DFT results

With SOGGA, we obtain for In2Al5As4Sb3 (R3m) a volume of 26.8 Å³/atom.

With SevenNet-l3i5 (machine-learned potential), we obtain for cubic BaZrO3 (Pm-3m) a bulk modulus of 149 GPa.

With PET-OMat-S (machine-learned potential), we obtain for SrCoPdO6 (P312) an elastic constant C44 of 35.24 GPa, a Poisson's ratio (Hill average) of 0.337, a longitudinal speed of sound in a polycrystal of 5.273 km/s, a transverse speed of sound in a polycrystal of 2.615 km/s and an elastic Debye temperature of 367.9 K.

With PBEsol, we obtain for Sc5Pt4Sn (P4/mmm) (+2.4% uniaxial strain along [100]) (remark: doubtful: the k-mesh, or the interpolation on it, may be too coarse) a volume of 18.3 Å³/atom.

Calculations on WAlO4 (C2/m) ((001) in-plane biaxial strain of -1.2%) with PBEsol (remark: doubtful) yield a mean electron mass of 3.15 m_e.

With r2SCAN, we obtain for ordered InGa0.5Al0.5O3 (Cm) ((010) in-plane biaxial strain of -0.5%) a lattice constant a of 12.25 Å, a lattice constant b of 3.206 Å, a lattice constant c of 5.918 Å, a density of 6.074 g/cm³, a mean distance to the nearest neighbour of 1.908 Å and a shortest distance from O to its first shell of neighbours of 1.764 Å.

With rev-vdW-DF2, we obtain for IrSnSe4 (P2/m) an energy of formation of -0.31 eV/atom.

With GW (G0W0 from HSE06), we obtain for ordered CdBe2Se1.5Te1.5 (P3m1) a calculated smallest direct gap of 1.710 eV.

With vdW-DF3-opt1, we obtain for Mg6SnSiNF (F-43m) (-2.4% strain applied along the [111] axis) a volume of 16.2 Å³/atom.

With r2SCAN, we obtain for CeCuHf2N4 (Cmcm) ((001) in-plane biaxial strain of +2.4%) a net moment of 0.09 μB/atom.

With PBEsol, we obtain for La2SiO5 (C2/c) (+1.5% biaxial strain in the (001) plane) a mean electron mass of 0.69 m_e.

With MACE-MPA-0 (machine-learned potential), we obtain for LuZnSbO (P4/nmm) (remark: doubtful: it relaxed to a cell whose proportions differ from the given one's by over 8%) a bulk modulus of 87 GPa.

Calculations on Mn2AgSnS4 (I-42m) with r2SCAN yield a density of states within about 0.2 eV of the Fermi level of 0.567 states/eV per atom and a largest spin moment on one atom of 4.075 μB.

With PBEsol, we obtain for V2NbGa2 (P4/mbm) (-1.6% strain applied along the [110] axis) a density of states within about 0.2 eV of the Fermi level of 0.502 states/eV per atom, an energy relative to the unstrained cell of 2.824 meV/atom and a uniaxial stress, positive in tension of -3.961 GPa.

Calculations on zirconium(II) iodide (R3m) with r²SCAN+D3(BJ) yield a volume of 30.9 Å³/atom. As measured, ZrI2 (P21/m) has a volume of 31.61 Å³/atom (diffraction).

With HSE06, we obtain for Rh2CoPtAl4 (R-3m) ((0001) in-plane biaxial strain of -2%) (remark: doubtful) an energy relative to the unstrained cell of 13.21 meV/atom and a mean in-plane stress, positive in tension of -8.274 GPa.

Calculations on Mg2Ni2Si3 (C2/m) with mBEEF yield a density of states within about 0.2 eV of the Fermi level of 0.281 states/eV per atom.

With HSE06+D3, we obtain for C6H10Cl4N4Sn (P-1) a longest distance from H to its first shell of neighbours of 1.079 Å.

Calculations on RbGdSeS (P2/m) with PBEsol (remark: without LO-TO splitting) yield a top optical phonon of 234 cm-1.

Calculations on TiWNiCu (Pm) with HSE06 yield a calculated band gap of 0.00 eV.

Calculations on CoPdAu2In (P3m1) with PET-OMat-S (machine-learned potential) yield an elastic constant C44 of 25.15 GPa, a Poisson's ratio (Hill average) of 0.412, a longitudinal speed of sound in a polycrystal of 3.314 km/s, a transverse speed of sound in a polycrystal of 1.280 km/s and an elastic Debye temperature of 163.1 K.

Calculations on C16H8F6O6S2 (P-1) with HSE06+D3 yield a lattice constant a of 5.833 Å, a lattice constant b of 8.601 Å, a lattice constant c of 9.639 Å, a density of 1.832 g/cm³, a mean distance to the nearest neighbour of 1.250 Å and a shortest distance from H to its first shell of neighbours of 1.081 Å. As measured, C16H8F6O6S2 (P-1) has a = 5.801, b = 8.592, c = 9.705 Å (single crystal, 100 K, single-crystal X-ray diffraction, on the paper's own axes).

With HSE06, we obtain for Pb7SnS6Se2 (C2/m) ((100) in-plane biaxial strain of -0.5%) a calculated band gap of 0.60 eV.

With r2SCAN, we obtain for Co7Au (Fm-3m) (lattice parameters set to Co7Cu values) (remark: doubtful: two programs disagree under PBEsol) an elastic constant C11 of 300.0 GPa, an elastic constant C12 of 272.2 GPa and a Poisson's ratio (Hill average) of 0.386.

With PBEsol, we obtain for manganous oxide (R-3m) ((0001) in-plane biaxial strain of -3.6%) a highest zone-centre vibration of the computed cell of 443.7 cm⁻¹, a largest spin moment on one atom of 3.949 μB and an energy relative to the unstrained cell of 23.74 meV/atom. In the lab, unstrained MnO (NaCl type, rhombohedrally distorted, R-3m) shows an ordered moment of 4.7 μB (for Mn).

Calculations on Cd5Sn3 (P4/mmm) (on the lattice of In5Sn3) with HSE06 (remark: doubtful: it relaxed to a cell whose proportions differ from the given one's by over 8%) yield a density of states within about 0.2 eV of the Fermi level of 0.382 states/eV per atom.

Calculations on SnTiF6 (Fm-3m) with MGGAC yield an onset of strong absorption (10 per μm) of 4.275 eV, a reflectance at 589 nm of 6.926 %, a refractive index at 589 nm of 1.714, an extinction coefficient at 589 nm of 0.000, a refractive index at 193 nm of 2.198 and an extinction coefficient at 193 nm of 1.695.

Calculations on Zr2SnS4Te2 (Cm) with r²SCAN+rVV10 yield an energy of formation of -1.13 eV/atom.

Calculations on Ga2AlTe4 (C2) with PBEsol (remark: doubtful: the cells may differ in a second way, such as a distortion that only some of them made, so their differences needn't come from the stated change) yield a density of states within about 0.4 eV of the Fermi level of 0.459 states/eV per atom and an energy relative to the I-42m order of 20.71 meV/atom.

With LDA, we obtain for Pb2GeTe4 (P21/m) a density of states within about 0.4 eV of the Fermi level of 0.278 states/eV per atom.

With PBEsol, we obtain for Fe4Ni3Pt2 (Imm2) a lattice constant a of 3.560 Å, a lattice constant b of 7.792 Å, a lattice constant c of 7.780 Å, a density of 12.15 g/cm³ and a mean distance to the nearest neighbour of 2.505 Å.

Calculations on Cu5Co2Ni5 (C2/m) with PET-OMat-S (machine-learned potential) yield an energy of formation of 0.06 eV/atom.